Formula & Space group & System & Method & Remark & Result & observed \\
\hline
NbNI & P$\bar{6}$m2 & - & rev-vdW-DF2 & - & electronic density of states near the Fermi level (within about 0.2 eV) 0.695 states/eV per atom & - \\
CeGd$_{3}$O$_{4}$ & Amm2 & - & HSEsol & - & calculated electronic band gap 0.0 eV & - \\
TaPb$_{2}$LaO$_{6}$ & C2/m & - & PBEsol & - & atomic volume 15 Å3/atom & - \\
TiO2 & P42/nmc & on the lattice of HfO2 & GLLB-SC & - & harmonic mean of the directional hole effective masses 1.271 m0 & unstrained TiO2 (anatase, I41/amd): hole mass = 0.8 m_e (298 K) \\
Fe$_{2}$Mo$_{3}$C & P4$_{1}$32 & - & PBE & - & largest on-site spin moment 2.140 Bohr magnetons & - \\
vacancy-ordered double perovskite SnCs$_{2}$I$_{6}$ & - & -0.5% isotropic strain within the (110) plane & MACE-MPA-0 (machine-learned potential) & - & total energy per atom referenced to zero strain 0.111 meV per atom; direction-averaged in-plane stress σ$_{ip}$ (positive for tension) -0.074 GPa & - \\
Ga$_{2}$In$_{4}$SbAs$_{5}$ & C2 & - & PET-OMat-S (machine-learned potential) & - & minimum optical phonon frequency ω$_{min}$ at the Γ point (imaginary modes negative) 49.57 cm⁻¹ & - \\
In$_{2}$O$_{3}$ & P3$_{1}$21 & -1% isotropic strain within the (11$\bar{2}$0) plane & r2SCAN & - & atomic volume 12 Å3/atom & unstrained In2O3 (R-3c): volume = 12.61 Å³/atom (diffraction) \\
CuCd$_{3}$O$_{4}$ & C2/m & - & PBE+D3 & - & electronic density of states near the Fermi level (within about 0.2 eV) 0.043 states/eV per atom; spin polarization near the Fermi level -79.01 %; largest on-site spin moment 0.739 Bohr magnetons & - \\
WZrN$_{2}$ & P$\bar{3}$m1 & - & PBE & - & atomic volume 11 Å3/atom & - \\
TiHfCSi & Pmn2$_{1}$ & -2.4% isotropic strain within the (001) plane & PBEsol & - & electronic density of states near the Fermi level (within about 0.2 eV) 0.318 states/eV per atom; total energy per atom referenced to zero strain 20.66 meV per atom; direction-averaged in-plane stress σ$_{ip}$ (positive for tension) -10.77 GPa & - \\
PtVTi$_{2}$Ge$_{4}$ & Pm & at 4 GPa & PW91 & - & electronic density of states near the Fermi level (within about 0.2 eV) 0.544 states/eV per atom & - \\
ordered Ge$_{0.5}$Si$_{0.5}$O$_{2}$ & P2 & at the lattice parameters of SnSiO$_{4}$ & PBE & - & electron effective mass 0.52 m0 & - \\
BiMn$_{5}$Zr$_{12}$ & Immm & - & PBE & - & largest on-site spin moment 0.200 Bohr magnetons & - \\
Bi2O3 & Fd-3m & - & rev-vdW-DF2 & - & modulus of rigidity (Hill average) 18.55 GPa; E$_{Hill}$ 48.07 GPa; c$_{11}$ 57.85 GPa; c$_{12}$ 29.79 GPa; c$_{44}$ 22.37 GPa & Bi2O3 (β (tetragonal)): Young's modulus = 90 GPa (490 nm film on fused quartz, (021) oriented, nanoindentation) \\
Cs2SnGeBr6 & P4/m & +2.4% biaxial strain in the (100) plane & PBEsol & doubtful: the gap is so narrow that the bands may be inverted & electron effective mass 0.09 m0 & - \\